compound & symmetry & system & functional & remark & result & experiment \\
\hline
Hf(SeO3)2 & R-3 & - & DD-RSH-CAM with spin-orbit coupling & - & calculated bandgap difference (lowest direct − fundamental, DD-RSH-CAM) 0.56 eV & - \\
marcasite FeTe$_{2}$ & No. 58 & - & r2SCAN meta-GGA & - & G 80 GPa; elastic modulus 188 GPa & - \\
TaInO$_{3}$ & No. 148 & - & r²SCANh, of the electrons alone, at long wavelengths & - & Δn 0.118; refractive index n 2.235 & - \\
ZnAl2Se3 & P3m1 & - & an independent-particle absorption spectrum (r²SCAN, shifted to HSE06's gap) & - & calculated optical absorption edge minus bandgap 0.61 eV; Δn(589 nm) 0.239; 589 nm refractive index 2.82 & - \\
Cs2ZnSnTe4 & I-42m & - & HSE06 hybrid DFT & - & calculated E$_{g}$ (direct) 2.08 eV; calculated E$_{g}$^SOC 1.25 eV & - \\
Sc$_{2}$MgO$_{4}$ & No. 227 & - & HSE06 hybrid DFT & - & calculated E$_{g}$ (direct) 5.75 eV; ρ$_{calc}$ 3.54 g cm⁻³; energy relative to competing phases 38 meV per atom & - \\
NaCoPtO4 & Pnma & (100) surface, no spin & r2SCAN meta-GGA & - & ionization energy 4.2 eV & - \\
ordered GaSb$_{0.8}$P$_{0.2}$ & No. 82 & temperature: 300 & r2SCAN meta-GGA & - & r2SCAN BTE lattice thermal conductivity along c at 300 K 18.30 W/(m·K) & - \\
BaNiO2 & Cmcm & (111) surface, no spin & r²SCAN+U & - & surface energy 1.1 J/m² & - \\
PtPdS$_{2}$ & No. 53 & - & r2SCAN meta-GGA & - & G 29 GPa; elastic modulus 80 GPa & - \\
V$_{2}$O$_{5}$ & No. 59 & - & r²SCAN, without spin-orbit coupling, over all directions & - & CBM effective mass 3.71 m_0 & - \\
BePt2S3 & I-4m2 & temperature: 300, mass of: Pt, mass: 65.4 & Boltzmann equation in r²SCAN, with Pt's mass set to 65.4 & - & off-diagonal share of the phonon thermal conductivity at 300 K from r2SCAN Boltzmann transport with one atomic species assigned a different mass 0.08 %; 4-phonon to total scattering rate ratio τ$_{4ph}$⁻¹/τ$_{tot}$⁻¹ for heat-carrying modes with one element's mass rescaled (phonon BTE, r2SCAN, 300 K) 6.3 %; Λ$_{50}$ at 300 K (phonon BTE, r2SCAN, mass of one element changed) 218.4 nm; κ$_{L}$ along a at 300 K (BTE, r2SCAN, one element's mass modified) 79.28 W/(m·K); b-axis lattice thermal conductivity at 300 K (BTE, r2SCAN) with the atomic mass of one element changed 79.28 W/(m·K); lattice thermal conductivity along the c axis at 300 K (BTE, r2SCAN, one element's mass modified) 33.48 W/(m·K) & - \\
Be$_{2}$MgS$_{3}$ & No. 160 & - & r²SCAN+rVV10 & - & heat of formation -1.2 eV/atom & - \\
RbBrCl$_{2}$ & No. 194 & - & HSE06+D3 & - & volume per atom 29 Å3/atom & - \\
magnesite (MgCO$_{3}$) & No. 167 & - & r²SCAN+rVV10 & - & incompressibility 122 GPa & bulk modulus 103 GPa (calcite structure, powder, 300 K, high-pressure synchrotron XRD) \\
W$_{2}$ZrN$_{4}$(100) & No. 60 & - & r2SCAN meta-GGA & - & ionization energy 2.5 eV & - \\
SnAl$_{2}$ZnAs$_{4}$ & No. 121 & - & r2SCAN meta-GGA & - & heat of formation -0.4 eV/atom & - \\
NbLi$_{4}$O$_{4}$ & No. 13 & - & r2SCAN meta-GGA & - & volume per atom 11 Å3/atom & - \\
KNiO2 & C2/m & - & r²SCAN+U & - & maximum magnetic moment on an individual atom 1.04 μ_B; saturation magnetic polarisation J$_{s}$ 0.00 T; energy of the lowest non-ferromagnetic order relative to the ferromagnetic state -6 meV per magnetic atom & - \\
Cu2In3Sn & R3m & - & r2SCAN meta-GGA & - & ρ$_{calc}$ 7.74 g cm⁻³; energy relative to competing phases 10 meV per atom; crystal binding energy relative to isolated atoms 3.08 eV/atom; DOS at E$_{F}$ 0.32 per eV per atom & - \\
Y$_{2}$CS & No. 194 & - & evGW0 & - & calculated energy gap 0.8 eV & - \\
LaSb & P-6m2 & - & r2SCAN meta-GGA & - & net magnetization 0.0 μ_B/atom & - \\
In$_{2}$NaKO$_{4}$ & No. 166 & wavelength: 248, thickness: 2000, diameter: 50, bias: 3, gap: HSE06, bands: semilocal, hole mobility: 1 & a photodiode's simulation (drift-diffusion from r²SCAN and HSE06, with an input set by hand) & with an input set by hand & photodiode 3 dB bandwidth 6.85 GHz; quantum efficiency under 248 nm illumination 100 %; η × f$_{3dB}$ 6.85 GHz; saturation photocurrent density 386.1 A/cm² & - \\
α-LiAlO2 & R-3m & - & HSE06 hybrid DFT & - & calculated energy gap 8.4 eV & - \\